{"formula": "C2H7N3O2", "sg": "No. 2", "xc": "r²SCAN+D3(BJ)", "frequency of the lowest Γ-point optical mode (negative values denote imaginary frequencies) [1/cm]": 71.55}
{"formula": "Rb2ZrBr5Cl", "sg": "I4mm", "xc": "DFT-PBEsol", "enthalpy of formation [eV atom⁻¹]": -1.83}
{"formula": "Hg3Cd5S7Se", "sg": "No. 156", "xc": "DFT-HSE06", "calculated smallest direct gap [eV]": 1.167, "harmonic mean of the directional hole effective masses [m0]": 0.317}
{"formula": "RuGe4", "sg": "No. 152", "xc": "PET-OMat-S (machine-learned potential)", "enthalpy of formation [eV atom⁻¹]": -0.09}
{"formula": "Ag2AuSb4", "sg": "No. 12", "xc": "DFT (LDA)", "Debye temperature ΘD from the average sound velocity [K]": 126.6}
{"formula": "CaLu2O4", "sg": "No. 227", "xc": "DFT-PBEsol", "Poisson's ratio (Hill)": 0.328, "vL (polycrystal) [km s⁻¹]": 5.186, "speed of sound (shear waves, polycrystal) [km s⁻¹]": 2.622, "Debye temperature ΘD from the average sound velocity [K]": 356.2}
{"formula": "Nb2Si3C5", "sg": "I-4m2", "xc": "DFT-PBEsol", "mean atomic volume [Å3/atom]": 11.8}
{"formula": "α-CdP2", "case": "under an applied pressure of 2 GPa", "xc": "DFT-PBEsol", "calculated smallest direct gap [eV]": 1.719, "observed": "CdP2 (P43212) at ambient pressure: band gap = 2.02 eV (single crystal, 293 K)"}
{"formula": "Pb2In2O5", "sg": "Immm", "xc": "SevenNet-l3i5 (machine-learned potential)", "frequency of the lowest Γ-point optical mode (negative values denote imaginary frequencies) [1/cm]": -115.0}
{"formula": "Ag2Ni", "sg": "No. 164", "xc": "WC", "enthalpy of formation [eV atom⁻¹]": 0.21}
{"formula": "PdS2", "sg": "Pnnm", "xc": "DFT-r2SCAN", "DOS near EF (about ±0.2 eV) [states/eV per atom]": 0.501}
{"formula": "Mg2Pt4AlGa3", "sg": "No. 5", "xc": "DFT-r2SCAN", "mean atomic volume [Å3/atom]": 16.7}